Computed values

Measurements on BaRh2 (Fd-3m) find a Debye temperature of 178 K (calorimetric, T³ term of the low-temperature heat capacity). BaRh2 (Fd-3m) was studied in r²SCAN, where its highest phonon frequency equals 181 cm-1, its mean phonon frequency equals 99 cm-1, its Debye temperature of the mean phonon frequency equals 189 K, its widest phonon gap equals 0 cm-1, its zero point energy equals 18.3 meV/atom and its isochoric specific heat at 298 K equals 0.214 J/(g K). Within r²SCAN+SOC, n-type carriers in Al$_2$SnO$_4$ (#40) is found to have a Seebeck coefficient at 300 K (doping 1e+18 per cm³) of -584 μV/K, a Seebeck coefficient at 300 K (doping 1e+19 per cm³) of -387 μV/K, a Seebeck coefficient at 300 K (doping 1e+20 per cm³) of -203 μV/K and a Seebeck coefficient at 300 K (doping 1e+21 per cm³) of -61 μV/K. Within r²SCAN, CuPtPS$_2$ (#36) (temp. 300 K) is found to have a frequency below which heat is carried (50%) of 53 cm-1 and a frequency below which heat is carried (90%) of 109 cm-1. Within r²SCAN, orthorhombic BiVO$_4$ (temp. 300 K) is found to have a frequency below which heat is carried (50%) of 99 cm-1 and a frequency below which heat is carried (90%) of 430 cm-1. Within r²SCAN, CdBeSe2 (Pmc21) (at 600 K) is found to have a lattice thermal conductivity of 3.7 W/(m K), an isotopically pure lattice thermal conductivity of 3.7 W/(m K), a lattice thermal conductivity in 100 nm grains of 2.2 W/(m K), a lattice thermal diffusivity of 2.0 mm²/s, an isochoric heat capacity of 1.79 MJ/(m³ K) and a heat capacity weighted anharmonic linewidth percent of frequency of 2.7. Mn$_3$InC (#221) was studied in r²SCAN, where its mean on site force constant (Mn) equals 143 N/m, its mean on site force constant (In) equals 112 N/m and its mean on site force constant (C) equals 215 N/m. Within r²SCAN, In$_2$O$_3$ (#60) (temp. 300 K) is found to have a frequency below which heat is carried in 100 nm grains (50%) of 87 cm-1 and a frequency below which heat is carried in 100 nm grains (90%) of 197 cm-1. Within r²SCAN, Cd2OS (Cm) is found to have an isochoric specific heat at 298 K of 0.327 J/(g K).